Computed values

| compound | symmetry | case | expt. | theory | remark | result |
|---|---|---|---|---|---|---|
| PdNiSeTe | No. 156 | - | - | SevenNet-0 (machine-learned potential) | - | formation energy -0.24 eV per atom |
| AgAu | No. 129 | SL with (m, n) = (2, 2) | - | PBEsol | - | density 15.08 g/cm³; mean distance to the nearest neighbour 2.862 Å; lattice constant a 2.862 Å; lattice constant c 8.199 Å; mean distance from Au to its 12 nearest neighbours 2.880 Å; mean distance from Ag to its 12 nearest neighbours 2.868 Å |
| MoWRu4Co2 | No. 187 | SL with (m, n) = (1, 1) | - | LDA | - | net magnetic moment 0.25 μB per atom |
| LaThZn4 | No. 47 | SL with (m, n) = (1, 1) | - | r2SCAN | - | volume 22.0 Å³ per atom |
| MoWAl2N4 | P3m1 | 2 + 2 superlattice | - | LDA | - | formation energy -0.95 eV per atom |
| CoNiCu | No. 156 | - | - | PBEsol | - | formation energy 0.06 eV per atom |
| NbSbTe8 | No. 89 | SL with (m, n) = (1, 1) | - | PBE | - | density of states within about 0.4 eV of the Fermi level 0.393 states/eV per atom |
| MnCoSi | P63/mmc | - | - | RPBE | doubtful: it includes the strain energy of another functional's geometry | formation energy -0.34 eV per atom |
| TaNbAsP | Pm | 2 + 2 superlattice | - | SevenNet-0 (machine-learned potential) | - | volume 17.0 Å³ per atom |
| ZrTiSi2 | No. 31 | - | - | r2SCAN | doubtful: it includes the strain energy of another functional's geometry | formation energy -0.88 eV per atom |
| InTe | - | two-dimensional crystal, bilayer, one layer rotated by 180°, Te directly above In | - | LDA | - | binding energy of the two layers 0.218 J/m² |
| WMo2 | No. 69 | - | - | LAK | doubtful: it includes the strain energy of another functional's geometry | formation energy 0.02 eV per atom |
| CrMoN2 | No. 156 | SL with (m, n) = (2, 2) | - | r2SCAN | - | density of states within about 0.4 eV of the Fermi level 0.508 states/eV per atom |
| BiSbSe3 | - | two-dimensional crystal, bilayer, 180° twist, Se above subsurface Se | - | rev-vdW-DF2 | doubtful | electron affinity 5.19 eV |
| MoSe2 | - | two-dimensional crystal | - | HSE06@PBE | - | ionization potential 5.46 eV |
| Mg2Cu2SnSb | No. 115 | SL with (m, n) = (1, 1) | - | PBEsol | - | theoretical band gap 0.00 eV |
| HfTiC2 | No. 12 | - | - | PET-OMat-S (machine-learned potential) | - | elastic Debye temperature 608.7 K |
| SrMgF4 | No. 123 | - | - | r2SCAN+SOC | doubtful: it includes the strain energy of another functional's geometry | formation energy -3.85 eV per atom |
| Fe2CoPt3NiRh | No. 6 | SL with (m, n) = (2, 2) | - | SevenNet-0 (machine-learned potential) | - | volume 13.4 Å³ per atom |
| ThNBr | No. 129 | - | - | PET-MAD-S 1.6 (machine-learned potential) | - | volume 21.8 Å³ per atom |
| MgZnO2 | No. 156 | - | Mg0.5Zn0.5O (alloy): band gap = 4.5 eV (film) | HSE06 | - | theoretical band gap 3.50 eV |
| InScN2 | No. 156 | - | - | RPBE | - | volume 15.7 Å³ per atom |
| epsilon-Ti2N | No. 136 | - | formation enthalpy = -397.4 kJ/mol (handbook value quoted as experimental) | SevenNet-l3i5 (machine-learned potential) | - | formation energy -1.38 eV per atom |
| NbSb2 | No. 12 | - | - | WC | - | theoretical band gap 0.00 eV |